DFT results

GGA-PBEsol predicts that γ-cuprous bromide [#216] (at 2 GPa) has a mean atomic volume of 21.1 A^3/atom. In experiments on CuBr (F-43m) at ambient pressure, the volume is 23.09 Å³/atom (diffraction).
HSE predicts that BaCa2P2 [P-3m1] has a mean atomic volume of 30.8 A^3/atom.
PET-MAD-S 1.6 (machine-learned potential) predicts that GaAl₂InBAs₅ [#8] has a mean atomic volume of 21.7 A^3/atom.
LDA predicts that ScHfP2 [P4/mmm] has a mean atomic volume of 17.2 A^3/atom.
r²SCAN+D3(BJ) gives BiSb₃P₄S₄ [#1] a mean atomic volume of 26.5 A^3/atom.
LDA predicts that wurtzite GaN [P63mc] has a mean atomic volume of 11.2 A^3/atom. Experimentally, it has a volume of 11.52 Å³/atom (diffraction).
r²SCAN+rVV10 gives TiCu₂Br₆ [#148] a mean atomic volume of 25.2 A^3/atom.
PET-OMat-S (machine-learned potential) predicts that FeCr₃Mo₂ [#166] (+3% uniaxial strain along [11-20]) has a mean atomic volume of 13.0 A^3/atom.
rMS-RPBEl predicts that InMg₂N [#194] has a mean atomic volume of 17.4 A^3/atom.
GGA-PBEsol predicts that Zn₂HgBeMg₂Te₄S₂ [#1] has a mean atomic volume of 26.0 A^3/atom.
r²SCAN gives SnGe2O6 [Ima2] a mean atomic volume of 14.5 A^3/atom.
MACE-MPA-0 (machine-learned potential) gives ordered In₁.₅Al₀.₅O₃ [#187] a mean atomic volume of 12.7 A^3/atom.
r²SCAN+D3(BJ)-ATM gives AlAsO₄ (aluminium arsenate) [#216] a mean atomic volume of 19.8 A^3/atom. Experimentally, AlAsO4 (P3121) has a volume of 13.66 Å³/atom (diffraction).
MACE-MPA-0 (machine-learned potential) gives Mg₃CaH₄As₄ [#3] a mean atomic volume of 18.9 A^3/atom.
PET-MAD-S 1.6+D3(BJ) (machine-learned potential) predicts that ordered Mg₀.₅Cd₀.₅S [#160] (at 6 GPa) has a mean atomic volume of 21.7 A^3/atom.
GGA-PBEsol gives KGaO₂ (potassium metagallate) [#194] a mean atomic volume of 12.1 A^3/atom. Experimentally, KGaO2 (Pbca) has a volume of 15.07 Å³/atom (diffraction).
GGA-PBEsol predicts that Nb2PtAl3 [Cmmm] has a mean atomic volume of 15.7 A^3/atom.
vdW-DF-C09 predicts that K₄H₂O₂BrCl [#6] has a mean atomic volume of 21.2 A^3/atom.
GGA-PBEsol gives NiCo₃ [#187] a mean atomic volume of 10.4 A^3/atom.
BLYP gives RuGe₂ [#12] (-0.5% uniaxial strain along [100]) a mean atomic volume of 17.1 A^3/atom.
HSE12 predicts that Cu₄AgLi₅ [#65] has a mean atomic volume of 14.4 A^3/atom.
MACE-MPA-0+D3(BJ) (machine-learned potential) predicts that Au₂SiS₃ [#36] (remark: doubtful: it relaxed to a cell whose proportions differ from the given one's by over 8%) has a mean atomic volume of 21.2 A^3/atom.
HSE predicts that AlLu [#221] has a mean atomic volume of 21.8 A^3/atom.
PBEsol+D3 predicts that Rb2SBr6 [Fm-3m] has a mean atomic volume of 28.9 A^3/atom.
GGA-PBEsol gives rhombohedral sodium azide (started as R-3m) a mean atomic volume of 14.6 A^3/atom.
rVV10 gives 1T-TiSe2 [P-3m1] (+1.2% uniaxial strain along [11-20]) a mean atomic volume of 22.6 A^3/atom. Experimentally, unstrained TiSe2 (P-3m1) has a volume of 21.80 Å³/atom (diffraction).
SG4 gives Mg2AuInSe4 [Cm] a mean atomic volume of 26.2 A^3/atom.
vdW-DF3-opt1 gives La₃As₂Te [#71] a mean atomic volume of 30.2 A^3/atom.
HSE predicts that AlHfSi [#43] has a mean atomic volume of 17.3 A^3/atom.
r²SCAN+SOC gives ordered TiGe₀.₅Si₁.₅ [#8] a mean atomic volume of 14.4 A^3/atom.
r²SCAN gives Sc6Bi2SbS3 [C2/m] (+1.6% uniaxial strain along [010]) a mean atomic volume of 21.9 A^3/atom.
vdW-DF-cx predicts that Ba2NH [P-3m1] has a mean atomic volume of 22.4 A^3/atom. When Ba2NH (R-3m) is measured, the volume is 23.97 Å³/atom (293 K, diffraction).